{"compound": "WNi₂", "space_group": "Immm", "method": "r²SCAN+rVV10", "mean atomic volume [Å^3/atom]": 12.0}
{"compound": "Mg₆IrRh₂Cu₃", "space_group": "C2/m", "system": "under an applied pressure of 12 GPa", "method": "BLYP", "mean atomic volume [Å^3/atom]": 14.3}
{"compound": "Ni₅AuSn₆", "space_group": "R3̄", "system": "under an applied pressure of 12 GPa", "method": "r²SCAN+rVV10+SOC", "mean atomic volume [Å^3/atom]": 16.3}
{"compound": "θ-Al2O3", "space_group": "C2/m", "system": "at 3 GPa", "method": "DFT (PBEsol)", "mean atomic volume [Å^3/atom]": 9.3, "experiment": "Al2O3 (C2/m) at ambient pressure: volume 9.37 Å³/atom (diffraction)"}
{"compound": "MgLa₂Zn", "space_group": "P4/mmm", "method": "DFT (PBEsol)", "mean atomic volume [Å^3/atom]": 27.3}
{"compound": "Ga₄NP₂Sb", "space_group": "P3m1", "system": "-2% uniaxial deformation along [11̄00]", "method": "DFT (r2SCAN)", "mean atomic volume [Å^3/atom]": 19.7}
{"compound": "YTa2Ga4", "space_group": "I4/mmm", "method": "DFT (PBEsol)", "mean atomic volume [Å^3/atom]": 17.5}
{"compound": "MgCuP", "space_group": "F4̄3m", "method": "PET-OMAD-S (machine-learned potential)", "mean atomic volume [Å^3/atom]": 16.0}
{"compound": "TiZrTaSe₆", "space_group": "P3m1", "system": "+1.5% (0001) biaxial strain", "method": "r²SCAN+rVV10", "mean atomic volume [Å^3/atom]": 23.7}
{"compound": "CaAuP", "space_group": "Cmcm", "method": "BEEF-vdW", "mean atomic volume [Å^3/atom]": 21.7, "experiment": "CaAuP (P63/mmc): volume 20.47 Å³/atom (diffraction)"}
{"compound": "low-pressure Mg₃BN₃", "system": "+1% (112̄0) biaxial strain", "method": "PET-OMat-S (machine-learned potential)", "mean atomic volume [Å^3/atom]": 12.8, "experiment": "unstrained Mg3BN3 (P63/mmc): volume 12.46 Å³/atom (diffraction)"}
{"compound": "ScGaAlN₃", "space_group": "I4mm", "method": "DFT (PBEsol)", "mean atomic volume [Å^3/atom]": 9.8}
{"compound": "SnSi2Ge3", "space_group": "Cm", "system": "-1% biaxial strain in the (001) plane", "method": "GFN1-xTB (tight binding)", "mean atomic volume [Å^3/atom]": 24.2}
{"compound": "KRb₃BeP₂", "space_group": "R3m", "method": "DFT (PBEsol)", "mean atomic volume [Å^3/atom]": 34.0}
{"compound": "In4BAs5", "space_group": "R3m", "method": "r²SCAN+rVV10", "mean atomic volume [Å^3/atom]": 25.3}
{"compound": "Ag₃TlTiS₄", "space_group": "P4̄3m", "method": "DFT (PBEsol)", "mean atomic volume [Å^3/atom]": 24.6}
{"compound": "Pb₂Sn₂S₃Te", "space_group": "Pmmm", "method": "DFT (LDA)", "mean atomic volume [Å^3/atom]": 25.7}
{"compound": "8H-SiC", "space_group": "P6₃mc", "system": "+0.5% (0001) biaxial strain", "method": "DFT (r2SCAN)", "mean atomic volume [Å^3/atom]": 10.4, "experiment": "unstrained SiC (8-layer polytype, P63mc): volume 10.34 Å³/atom (diffraction)"}
{"compound": "CdAt₂", "space_group": "R3̄m", "method": "rVV10", "mean atomic volume [Å^3/atom]": 39.7}
{"compound": "V₂In", "space_group": "I4/mmm", "method": "AM05", "mean atomic volume [Å^3/atom]": 15.5}
{"compound": "CaCu2Sn", "space_group": "P4/mmm", "method": "hybrid DFT (HSE06)", "mean atomic volume [Å^3/atom]": 19.7}
{"compound": "In₅Ga₂N₅As₂", "space_group": "R3m", "system": "under an applied pressure of 3 GPa", "method": "hybrid DFT (HSE06)", "mean atomic volume [Å^3/atom]": 16.9}
{"compound": "Cu2AgC3N3S3", "space_group": "Cm", "method": "r²SCAN-L", "mean atomic volume [Å^3/atom]": 18.8}
{"compound": "BaAu₂AlGe", "space_group": "F222", "method": "PET-OMat-S (machine-learned potential)", "mean atomic volume [Å^3/atom]": 23.7}